{"compound": "Y4Ge7", "space_group": "P21", "system": "neutral Ge vacancy (site 3 of 4), 44-atom cell", "method": "r2SCAN", "calculated E_gap (HOMO-LUMO) [eV]": 0.000}
{"compound": "Pb2STe(11-20) surface", "space_group": "R3m", "system": "10.6-Å-thick slab", "method": "PBEsol", "γ_surf [J/m2]": 0.31}
{"compound": "MoFe2Pt3(1 1 0) surface", "space_group": "P4/mmm", "system": "5.7-Å-thick slab", "method": "r2SCAN", "γ_surf [J/m2]": 2.52}
{"compound": "Mg3ScNi4", "space_group": "P4/mmm", "system": "(110) surface, 8.7 Å film", "method": "HSE06", "E_vac − E_F [eV]": 3.84}
{"compound": "Hf2TiSe4Te2", "space_group": "C2/m", "system": "point defect La_Hf, 1 of 6 replaced", "method": "rev-vdW-DF2", "DOS near E_F (about ±0.4 eV) [states/eV per atom]": 0.304}
{"compound": "Mo2C", "space_group": "P-31m", "method": "r²SCAN+D3(BJ)-ATM", "DOS near E_F (about ±0.4 eV) [states/eV per atom]": 0.655}
{"compound": "HfZr4TiN6", "space_group": "P4mm", "system": "Se substituting for N (site 6 of 6), 1 in 24", "method": "HSE06", "DOS near E_F (about ±0.4 eV) [states/eV per atom]": 0.296}
{"compound": "Y2Pt2Sn(1 0 0) surface", "space_group": "P4/mbm", "system": "11.4-Å-thick slab", "method": "HISS+SOC", "remark": "doubtful", "DOS near E_F (about ±0.2 eV) [states/eV per atom]": 0.355}
{"compound": "Ga3NPSb(11-20) surface", "space_group": "P3m1", "system": "7.5-Å-thick slab", "method": "HSE06", "ionization energy [eV]": 5.10}
{"compound": "Ca4Au5Si3", "space_group": "Cm", "system": "point defect V_Au^0 (site 3 of 5), 36-atom simulation cell, with respect to the elemental phases", "method": "PBEsol", "E_form [eV]": 1.61}
{"compound": "Ti2InN", "space_group": "P63/mmc", "system": "(11-20) surface, 6.1 Å film", "method": "r²SCAN+SOC", "E_vac − E_F [eV]": 3.47}
{"compound": "HfAu2Zn", "space_group": "Fm-3m", "system": "(110) surface, 9.2 Å film", "method": "PET-OMat-S (machine-learned potential)", "γ_surf [J/m2]": 1.18}
{"compound": "β-Nb2C", "system": "point defect N_C (site 2 of 2), 1 of 9 replaced", "method": "r2SCAN", "substitutional energy [eV]": -1.44}
{"compound": "Ba4Sr2Ca3", "space_group": "C2/m", "method": "r²SCAN+rVV10", "calculated energy gap [eV]": 0.00}
{"compound": "anti-PbCl2-type Rb2Te(0 1 0) surface", "system": "11.0-Å-thick slab", "method": "HISS", "ionization energy [eV]": 3.79, "experiment": "Rb2Te (phase not stated): ionisation energy = 3.7 eV (photoemission threshold)"}
{"compound": "MgScNiCu(1 1 0) surface", "space_group": "F-43m", "system": "4.4-Å-thick slab", "method": "r²SCAN+rVV10", "E_vac − E_F [eV]": 3.46}
{"compound": "CsVO3(0 1 0) surface", "space_group": "Pbcm", "system": "18.2-Å-thick slab", "method": "r2SCAN", "electron affinity χ [eV]": 2.95}
{"compound": "Al2TeSe", "space_group": "P3m1", "system": "point defect Ge_Al (site 2 of 4), 1 of 16 replaced", "method": "PBEsol+D3(BJ)", "remark": "doubtful: it includes the strain energy of another functional's geometry", "substitutional energy [eV]": 1.43}
{"compound": "CuAlTe2", "space_group": "I-42d", "method": "vdW-DF-cx", "cell volume per atom [Å^3/atom]": 27.9}
{"compound": "Cu8LiZn5", "space_group": "C2/m", "method": "r²SCAN+D3(BJ)", "remark": "doubtful: it includes the strain energy of another functional's geometry", "alloy formation enthalpy from the Immm parent compounds Cu4Zn3 and Cu4Li3 [meV atom⁻¹]": -20.73}
{"compound": "WMoSe4", "space_group": "P-6m2", "system": "point defect Nb_W, 1 of 4 replaced", "method": "r2SCAN", "remark": "doubtful", "calculated largest energy gap near the Fermi level [eV]": 0.606, "experiment": "Mo0.5W0.5Se2 (monolayer, P63/mmc): optical gap = 1.65 eV (monolayer, 12 K, photoluminescence)"}
{"compound": "HgO", "space_group": "P3221", "system": "Be substituting for Hg, 16.7% Be", "method": "GW (G0W0 from r²SCAN)", "calculated largest energy gap near the Fermi level [eV]": 2.681, "calculated E_gap (HOMO-LUMO) [eV]": 2.681, "experiment": "undoped HgO (Pnma): band gap = 2.19 eV (photoconductivity)"}
{"compound": "LaNiGe2", "space_group": "Cmcm", "system": "(001) surface, 8.4 Å film", "method": "HSE06", "calculated energy gap [eV]": 0.00}
{"compound": "Hf2Ti2SnS10", "space_group": "C2/m", "method": "r²SCAN+D3(BJ)", "remark": "doubtful", "m_e* [m₀]": 0.75}